We ran MACE-MPA-0 (machine-learned potential) on AgCu2MnSe4 [P1] and found that its average volume per atom is 23 Å^3/atom. When unstrained PbSnO3 (Fd-3m) is measured, the volume is 15.39 Å³/atom (diffraction). When PbSnO3 [I4/mcm] (+0.75% biaxial strain in the (001) plane) is calculated with rMS-RPBEl, the average volume per atom is 14 Å^3/atom. When tetragonal AgNaIn2Te4 [I-42m] is calculated with PET-OMat-S (machine-learned potential), the average volume per atom is 37 Å^3/atom. When monoclinic Cd2SnZn2Te5 [Cm] (Cm-ordered, unlike-pair fraction 53%) is calculated with DFT-r2SCAN, the average volume per atom is 34 Å^3/atom. When orthorhombic Li2GeTe3 [Imm2] is calculated with PET-OMat-S (machine-learned potential), the average volume per atom is 31 Å^3/atom. We ran PET-OMat-S (machine-learned potential) on tetragonal ordered Hf0.5Ti2.5Si2 [P4/m] and found that its average volume per atom is 16 Å^3/atom. We ran PET-OMat-S (machine-learned potential) on monoclinic Co2InBi2 [P2_1/m] and found that its average volume per atom is 21 Å^3/atom. When triclinic C8H9NSe [P-1] (under an applied pressure of 1 GPa) is calculated with rVV10, the average volume per atom is 10 Å^3/atom. Experimentally, unstrained ZrSi (Cmcm) has a volume of 17.49 Å³/atom (diffraction). We ran DFT-PBEsol on CrB-type zirconium monosilicide (-1% axial strain in the [001] direction) and found that its average volume per atom is 17 Å^3/atom. We ran DFT-r2SCAN on MgY2Ag [Fm-3m] and found that its average volume per atom is 26 Å^3/atom. We ran SevenNet-0 (machine-learned potential) on monoclinic NaFeHfTe4 [Cm] and found that its average volume per atom is 28 Å^3/atom. When Zr4Ru2NiGa [R-3m] (-0.8% uniaxial strain along [0001]) is calculated with DFT-PBEsol, the average volume per atom is 17 Å^3/atom.